Simulation summary

Q: What does HSE06 give for KGeCl<sub>3</sub> (Pna2<sub>1</sub>)?
A: The calculated band gap is 3.46 eV.

Task: estimate the HSE06, with the vacuum from r2SCAN+rVV10 result for GaAlS<sub>3</sub> (010) (Cmc2<sub>1</sub>).
Answer: ionisation energy by HSE06 at the most stable face 6.96 eV and electron affinity by HSE06 3.56 eV

Task: estimate the r²SCAN result for PbNbS<sub>2</sub> (P3m1).
Answer: density 6.81 g/cm³, energy above competing phases 38 meV/atom, cohesive energy 4.80 eV/atom and states at Fermi level 0.39 per eV per atom

Task: estimate the GGA-PBE result for Pt<sub>2</sub>BeB<sub>2</sub> (001) (I4/mmm).
Answer: work function 5.59 eV

Q: What does r2SCAN+rVV10 give for monoclinic Pb<sub>3</sub>(PO<sub>4</sub>)<sub>2</sub> (100) (C2/c) (against: CdTe)?
A: The semilocal ionisation energy is 5.60 eV and the semilocal electron affinity is 1.62 eV.

Q: What does r²SCAN give for CsCl-type IrAl?
A: The formation energy is -1.04 eV/atom.
As measured, it has a formation enthalpy of -185 kJ/mol (give or take 0.018, by direct synthesis calorimetry).

Task: estimate the RPBE result for Pt/Ir(111) at 300 °C and 10000 Pa (remark: counted from water less hydrogen).
Answer: energy of adsorbed O 2.00 eV

Task: estimate the r2SCAN+rVV10 result for PtPo<sub>2</sub> (P-3m1).
Answer: formation energy -0.28 eV/atom

Q: What does r²SCAN give for Ba<sub>5</sub>Cd<sub>4</sub>Zn<sub>6</sub>O<sub>15</sub> (C2/m)?
A: The net magnetic moment is 0.00 μB/atom.

Task: estimate the r²SCAN result for HfZr<sub>2</sub> (51-1) (C2/m).
Answer: work function 3.84 eV

Task: estimate the r²SCAN result for B2 ScMg (Pm-3m).
Answer: calculated band gap 0.00 eV

Task: estimate the r²SCAN result for K2Mg(SeO3)2 (R-3m).
Answer: volume 14.8 Å³/atom

Q: What does r2SCAN+rVV10 give for cubic double perovskite Pb<sub>2</sub>ScSbO<sub>6</sub>?
A: The density-of-states mass of the electrons is 0.67 mₑ, the electron mass in the lightest direction is 0.32 mₑ, the electron mass in the heaviest direction is 0.32 mₑ, the electrons' distance to the next band at their edge is 1.44 eV, the density-of-states mass of the holes is 1.82 mₑ and the hole mass in the lightest direction is 0.74 mₑ.

Q: What does r²SCAN give for Ti<sub>2</sub>N<sub>2</sub>Se (P-3m1)?
A: The volume is 12.8 Å³/atom.

Q: What does r²SCAN give for SrCuC (201) (C2/m)?
A: The surface energy is 0.63 J/m2.

Q: What does r²SCAN give for Li3TaO4 (P2/c)?
A: The volume is 9.3 Å³/atom.
As measured, Li3TaO4 (C2/c) has a volume of 9.43 Å³/atom (293 K, diffraction).